Computed values

With r2SCAN meta-GGA, we obtain for tetragonal Cu24MnSn3W4S32 (I-42m, No. 121) a largest atomic moment of 3.65 μB, a magnetisation of 0.03 T and a lead of parallel spins over the best other order of 9 meV per magnetic atom.
With r2SCAN meta-GGA, we obtain for triclinic La36TaW5O72 (P-1, No. 2) (remark: the magnetic order is undecided) a largest atomic moment of 0.03 μB, a magnetisation of 0.01 T and a size of the spin polarisation at Fermi level of 51 %.
With r2SCAN meta-GGA, we obtain for GdMgPt (P-62m) a largest atomic moment of 7.17 μB, a magnetisation of 1.36 T, a size of the spin polarisation at Fermi level of 27 % and a lead of parallel spins over the best other order of 11 meV per magnetic atom. In the lab, it shows a net moment of 2.41 μB/atom.
Calculations on rhombohedral Mn3WO6 (R-3, No. 148) with r2SCAN+U (remark: the magnetic order is undecided) yield a largest atomic moment of 4.14 μB, a magnetisation of 0.49 T and a lead of parallel spins over the best other order of -13 meV per magnetic atom. Experiment gives Mn3WO6 (Ni3TeO6-type, R3) an ordered moment of 4.2 μB (for Mn, 5 K, neutron powder diffraction).